At the r²SCAN+SOC level, NbP2Sc (R-3m, rhombohedral) shows a volume per atom of 17.2 A^3/atom.
At the HSE level, ordered Ba0.5Ca1.5Zn (P4mm, tetragonal) shows a volume per atom of 34.3 A^3/atom.
At the r²SCAN level, Al2NP (P3m1, trigonal) (-1% biaxial strain parallel to (0001)) shows a volume per atom of 14.8 A^3/atom.
According to GGA-PBEsol, In2AlGaP3As (Cm) has a volume per atom of 23.3 A^3/atom.
According to r²SCAN, As2In4NSb (Pm, monoclinic) has a volume per atom of 26.1 A^3/atom.
At the WC level, AlMoTi2 (P4/mmm, tetragonal) shows a volume per atom of 15.9 A^3/atom.
At the EAM (force field) level, Cu2Ta (P6/mmm, hexagonal) shows a volume per atom of 13.7 A^3/atom.
At the MACE-MPA-0 (machine-learned potential) level, K2AuCl4 (P4/mmm) shows a volume per atom of 31.8 A^3/atom.
At the GGA-PBEsol level, tetragonal copper mercury iodide shows a volume per atom of 31.7 A^3/atom. In the lab, it shows a volume of 32.45 Å³/atom (diffraction).
According to rVV10, Hf4S6Se4Ti (P3m1, trigonal) has a volume per atom of 23.3 A^3/atom.
At the BEEF-vdW level, bismuth(III) selenide (Bi2Se3) (C2/m, monoclinic) shows a volume per atom of 32.2 A^3/atom. In the lab, Bi2Se3 (R-3m) shows a volume of 28.38 Å³/atom (diffraction).
According to PET-OMat-S (machine-learned potential), LaOPZn (R-3m, rhombohedral) has a volume per atom of 18.7 A^3/atom.